compound & space group & system & functional & result & expt. \\
\hline
Cu2ZnGeTe2Se2 & C2 & - & r²SCAN+rVV10 & volume 24.1 Å³ per atom & - \\
MgTa₂O₆ (magnesium tantalate) & P321 & - & r²SCAN & density 8.09 g cm⁻³; formation energy with respect to competing phases 20 meV/atom; atomization energy per atom 6.97 eV per atom & - \\
In₃AsSe₃ & Cm & - & HSEsol & calculated lowest direct bandgap 0.87 eV; density 5.38 g cm⁻³; formation energy with respect to competing phases 16 meV/atom & - \\
LaIr2Si2 & P4/nmm & - & r²SCAN & volume 17.6 Å³ per atom & LaIr2Si2 (I4/mmm): volume = 17.18 Å³/atom (diffraction) \\
barium strontium calcium oxide (BaSr₄Ca₁₁O₁₆) & I4/mmm & (301) surface & r²SCAN & surface energy γ 0.86 J/m² & - \\
ZnGa2O4 & R-3 & neutral O vacancy & r²SCAN & change in net spin moment caused by a single vacancy 0.00 μB & - \\
HeTa₅₄ & P4̄m2 & treated as non-magnetic & r²SCAN & calculated band gap 0.00 eV & - \\
Gd₃Pd₂Tl₃ intermetallic & P6̄2m & - & r²SCAN & E_form -0.63 eV per atom & - \\